| crystal | symmetry | case | method | remark | highest Γ-point phonon frequency [cm-1] | experiment |
|---|---|---|---|---|---|---|
| Zn₃Ba₂S₅ | Cmmm | - | MACE-MPA-0 (machine-learned potential) | without LO-TO splitting | 302 | - |
| ordered InP₀.₅Sb₀.₅ | C2/m | - | LDA | without LO-TO splitting | 188 | - |
| FeB-type HfSi | Pnma | +3.38% shear strain between [010] and [100] | PET-MAD-S 1.6 (machine-learned potential) | without LO-TO splitting | 423 | - |
| Mn₃TaGe₂C₂ | P3m1 | - | PBEsol | without LO-TO splitting | 690 | - |
| BeHF | I2₁2₁2₁ | under biaxial strain of -3% in the (100) plane | r2SCAN | without LO-TO splitting | 2053 | - |
| ordered Sr₀.₅Ca₀.₅O | I4₁/amd | - | PBEsol | without LO-TO splitting | 348 | - |
| IrCoCeGe₂ | I4̄m2 | - | PET-OMat-S (machine-learned potential) | without LO-TO splitting | 261 | - |
| TiO2-II | Pbcn | +2.4% uniaxial strain along [010], other dimensions held | r2SCAN | without LO-TO splitting | 805 | unstrained TiO2 (rutile, P42/mnm): highest zone-centre phonon = 826 cm⁻¹ (Raman) |
| AgTi | Pmma | - | EAM (force field) | without LO-TO splitting | 244 | - |
| Pt₂PdZrSc₂ | C2/c | under biaxial strain of +1% in the (001) plane | PBEsol | without LO-TO splitting | 235 | - |
| B20 NiSi | - | +2.4% [001] uniaxial strain, lateral dimensions fixed | HSE06 | without LO-TO splitting | 370 | NiSi (Pnma): highest zone-centre phonon = 398 cm⁻¹ (film, Raman scattering at room temperature) |
| Nb₂Mg₂Se₇ | C2/m | - | HSE06 | without LO-TO splitting | 314 | - |